Computed values

hexagonal Li$_3$P was studied in DFT-PBE, where its unit cell dimension a equals 4.246 Å, its c equals 7.583 Å, its mass density equals 1.453 g/cm^3, its avg. NN distance r$_{NN}$ equals 2.485 Å and its shortest interatomic distance equals 2.451 Å. As measured, it has a = 4.27, c = 7.6 Å (DO18) and a density of 1.43 g/cm³ (hexagonal).

Within DFT-r2SCAN, Li3Ga2 (R-3m) (remark: doubtful) is found to have a unit cell dimension a of 4.313 Å, a c of 13.77 Å, an avg. NN distance r$_{NN}$ of 2.641 Å and a shortest interatomic distance of 2.626 Å. In experiments on it, a = 4.367, c = 13.896 Å (diffraction).

Within DFT-PBEsol, a Mo substitutional on Nb in D0a NbNi$_3$ (1 in every 8 substituted) is found to have a unit cell dimension a of 4.196 Å, a lattice parameter b of 5.037 Å, a c of 4.482 Å, a doped-site bond distance d$_{avg}$, averaged over the 12 nearest neighbours of 2.545 Å and a ΔV$_{atom}$/V$_{atom}$ of -0.500 %.

An In substitutional on Mg in kieserite-type MgH$_2$SeO$_5$ (C2/c, no. 15) (1 in every 4 substituted) was studied in DFT-PBEsol, where its unit cell dimension a equals 6.936 Å, its lattice parameter b equals 8.313 Å, its c equals 7.769 Å, its doped-site bond distance d$_{avg}$, averaged over the 6 nearest neighbours equals 2.225 Å and its ΔV$_{atom}$/V$_{atom}$ equals 4.119 %.

ordered PbSn$_2$S$_{1.5}$Se$_{1.5}$ (Pm, no. 6) was studied in DFT-PBEsol, where its unit cell dimension a equals 7.214 Å, its lattice parameter b equals 4.168 Å and its c equals 10.21 Å.

Within DFT-r2SCAN, a Cd substitutional on Al in Ta$_3$AlC$_2$ MAX phase (doped with 25% cadmium) is found to have a unit cell dimension a of 3.102 Å, a c of 19.37 Å, a doped-site bond distance d$_{avg}$, averaged over the 12 nearest neighbours of 3.083 Å and a ΔV$_{atom}$/V$_{atom}$ of 1.612 %.

Na4Br3Cl (Pm-3m) was studied in DFT-PBE, where its unit cell dimension a equals 5.966 Å.

Within DFT-PBEsol, a Ga substitutional on Ir in rutile-type IrO$_2$ (biaxial ε$_∥$ = +0.75% on (001), 25% Ga) is found to have a unit cell dimension a of 4.518 Å, a c of 3.113 Å, a doped-site bond distance d$_{avg}$, averaged over the 6 nearest neighbours of 1.983 Å and a ΔV$_{atom}$/V$_{atom}$ of -1.127 %.